Calculated properties

We ran MACE-MPA-0 (machine-learned potential) on CaNb2O6 (C2/m) (+0.5% biaxial strain in the (001) plane) and found that its volume per atom is 14.5 Å³ per atom. Measurements on unstrained CaNb2O6 (Pbcn) find a volume of 12.41 Å³/atom (diffraction). We ran r2SCAN on Cd2Ga6Hf3Zn (#12) and found that its density of electronic states g(E) within roughly 0.4 eV on either side of the Fermi level is 0.283 states/eV per atom, its highest zone-center phonon frequency of the computed cell is 204.0 cm^-1 and its ΔE_mix vs. P4/mmm HfZnGa2 and P4/mmm HfCdGa2 is 8.272 meV atom⁻¹.